Computed values

Formula; Space group; Case; Method; Volume per atom [A^3/atom]; lab value
BeAl3As3Te; No. 160; -; DFT (r2SCAN); 22.9; -
BiScCl6; No. 146; -; DFT (r2SCAN); 30.2; -
Cd2BiSb; P212121; -; r2SCAN+rVV10; 30.0; -
Sc2NbB5; No. 63; -; DFT (r2SCAN); 10.3; -
Sc3SiN; No. 221; -; DFT (r2SCAN); 16.2; -
TeO2 (tellurium dioxide); No. 225; -; hybrid DFT (HSE06); 12.4; TeO2 (P41212): volume = 14.66 Å³/atom (diffraction)
Nd4Ti3O12; No. 148; -; DFT (r2SCAN); 11.9; -
Rb2GaAlSn4; No. 5; -; DFT (r2SCAN); 30.7; -
WSi2 (tungsten disilicide); No. 66; non-spin-polarized; DFT (r2SCAN); 13.4; WSi2 (I4/mmm): volume = 13.48 Å³/atom (diffraction)
KReN2; No. 194; -; DFT (r2SCAN); 11.9; -
BeAl2CSe2; I-4m2; -; DFT (r2SCAN); 16.6; -
ordered Ge0.5Si0.5C; No. 26; -; DFT (r2SCAN); 11.1; -
AlV2N3; R-3m; -; DFT (r2SCAN); 8.3; -
KNa2PO4; No. 114; -; DFT (r2SCAN); 13.8; -
Ba2Ni2Cu; No. 186; -; DFT (r2SCAN); 28.5; -
LiCuInI3; No. 63; -; vdW-DF3-opt2; 29.8; -
LiCu5AgBe3; No. 99; -; DFT (r2SCAN); 11.2; -
Rh3GaBi2; P-62m; -; DFT (r2SCAN); 20.2; -
Pt2Al3O6H; No. 164; -; r2SCAN+D4; 9.4; -
SrBeI4; No. 52; -; r2SCAN+rVV10; 35.7; -
Ca5Ti4O13; No. 36; -; DFT (r2SCAN); 11.5; -
ZrSiP; No. 129; -; DFT (r2SCAN); 17.2; -
WS2 (tungsten disulphide); No. 58; -; r2SCAN+rVV10; 16.9; WS2 (R3m): volume = 17.74 Å³/atom (diffraction)
Mo2CrB6P12; No. 189; -; hybrid DFT (HSE06); 13.1; -